With r2SCAN, we obtain for the (121) surface plane of orthorhombic Zr2AlSi2 [Immm, No. 71] a work function of 3.8 eV. Calculations on CsK2Sb [Fm-3m] with r2SCAN+rVV10 yield a bulk modulus of 16 GPa. With HSE06, we obtain for tetragonal Sr16MnCr7Sb8O48 [I4/m, No. 87] a net magnetic moment of 0.0 μB per atom. Calculations on tetragonal Sc2S [P4/nmm, No. 129] with r2SCAN yield a bulk modulus of 79 GPa. With r2SCAN, we obtain for Y6C2N [C2/m] a formation energy of -0.7 eV per atom. In experiments on ScCrO3 (Pnma), the ordered moment is 2.7 μB (for Cr, at 1.5 K, by neutron diffraction, on a powder). With r2SCAN, we obtain for orthorhombic perovskite ScCrO3 a largest atomic moment of 2.32 μB, a magnetisation of 0.00 T and a lead of parallel spins over the best other order of -22 meV per magnetic atom. With r2SCAN+U, we obtain for monoclinic CrP2O7 [P2_1, No. 4] a formation energy of -2.3 eV per atom. Calculations on cubic LiPt7 [Fm-3m, No. 225] with LDA yield a density of 19.97 g/cm³, an energy above competing phases of -37 meV/atom and a states at Fermi level of 1.07 per eV per atom.